DFT results

DFT-PBEsol run on Ti6Au4InPb in I4/mmm finished: atomic volume = 17.3 Å³ per atom
DFT-r2SCAN run on B20 ruthenium monosilicide, (111) plane strained biaxially by -1% finished: atomic volume = 12.9 Å³ per atom
DFT-PBEsol run on In2N4ScY in P-42m, no. 111 finished: atomic volume = 15.7 Å³ per atom
DFT-PBEsol run on cadmium monosulfide in P63mc, no. 186, at a pressure of 3 GPa finished: atomic volume = 23.6 Å³ per atom [measured: CdS (F-43m) at ambient pressure: volume = 24.81 Å³/atom (diffraction)]
r²SCANh run on ordered HfTe0.75Se0.25 in C2, no. 5 finished: atomic volume = 22.2 Å³ per atom
DFT-r2SCAN run on Rb2Pb2STe2 in C2/m finished: atomic volume = 41.7 Å³ per atom
r²SCAN-L run on Rb2PbSe2O8 in R-3m finished: atomic volume = 16.3 Å³ per atom
DFT-PBEsol run on PtAl3 in P63/mmc finished: atomic volume = 15.8 Å³ per atom